First-principles data

| formula | symmetry | case | method | remark | average volume per atom [Å³ per atom] | measured |
|---|---|---|---|---|---|---|
| 3R-GaSe | - | -0.8% uniaxial deformation along [112̄0] | r2SCAN+D3(BJ) | - | 24.4 | unstrained GaSe (P63/mmc): volume = 24.24 Å³/atom (diffraction) |
| In₂GaBi₃ | Cm | - | PET-OMAD-S (machine-learned potential) | - | 27.9 | - |
| CuAu-ordered CuGaS₂ | P4̄m2 | - | DFT (PBEsol) | doubtful: two programs disagree under PBEsol | 18.3 | CuGaS2 (I-42d): volume = 18.75 Å³/atom (diffraction) |
| Sr₂OsGa | R3m | - | GAM | - | 33.0 | - |
| Ag₂Rh₅ | I4/mmm | - | PET-OMat-S (machine-learned potential) | - | 15.1 | - |
| RuNiGaAl | Pmmm | - | DFT (r2SCAN) | - | 12.6 | - |
| TiO2(B) | C2/m | +1% uniaxial strain along [010] | PET-MAD-S 1.6 (machine-learned potential) | - | 11.9 | unstrained TiO2 (P42/mnm): volume = 10.38 Å³/atom (diffraction) |
| Al₃InSe₄ | Pm3̄m | +0.8% uniaxial deformation along [110] | TM | - | 20.9 | - |